First-principles data

compound & symmetry & case & method & remark & result & experiment \\
\hline
tungsten(IV) sulfide (WS$_2$) & P6$_3$/mmc & free-standing 2D crystal, 2-layer-thick film & PBE+D3(BJ) & - & valence band maximum below the vacuum level 5.27 eV & WS2 (R3m): ionisation energy 5.74 eV (film, 1 layer) \\
Bi$_4$Te$_3$SSe$_2$ & Pm & - & optB88-vdW & - & excess enthalpy over a mechanical mixture of P2/m Bi$_2$Te$_2$Se and P2/m Bi$_2$S$_2$Se 22.45 meV atom⁻¹ & - \\
SnBiSbTe$_4$ & - & free-standing 2D crystal & DFT-PBE & doubtful & electron affinity χ 4.25 eV & - \\
MoGeSi & Pnma & (100) surface, 6.2 Å film & DFT-PBEsol & - & E$_{surf}$ 2.25 J/m2 & - \\